How well do first-principles methods describe theta-CuGa2?

### Lattice constant a
| source | value | notes |
|---|---|---|
| expt. | 2.83 Å | tetragonal, cell with 3 atoms |
| r2SCAN | 2.816 Å | calculated |
| PBEsol | 2.814 Å | calculated |
| LDA | 2.779 Å | calculated |
| PBE | 2.857 Å | calculated |

### Volume
| source | value | notes |
|---|---|---|
| expt. | 15.59 Å³/atom | diffraction |
| PBEsol | 15.09 Å³/atom | calculated |
| MACE-MPA-0 (machine-learned potential) | 15.78 Å³/atom | calculated |
| PBE+D3(BJ) | 15.18 Å³/atom | calculated |
| vdW-DF-cx | 15.44 Å³/atom | calculated |
| PET-OMat-S (machine-learned potential) | 15.81 Å³/atom | calculated |
| CHGNet 0.3.0 (machine-learned potential) | 16.28 Å³/atom | calculated |
| PBE | 16.09 Å³/atom | calculated |
| LDA | 14.68 Å³/atom | calculated |
| r2SCAN | 15.18 Å³/atom | calculated |
| r²SCAN+rVV10 | 14.98 Å³/atom | calculated |
| PET-MAD-S 1.6 (machine-learned potential) | 15.18 Å³/atom | calculated |
| SevenNet-l3i5 (machine-learned potential) | 16.83 Å³/atom | calculated |
| PW91 | 17.4 Å³/atom | calculated |

### Lattice constant c
| source | value | notes |
|---|---|---|
| expt. | 5.84 Å | tetragonal, 3-atom cell |
| expt. | 5.839 Å | θ, tetragonal |
| PBEsol | 5.725 Å | calculated |
| PBE | 5.87 Å | calculated |
| LDA | 5.663 Å | calculated |
| r2SCAN | 5.744 Å | calculated |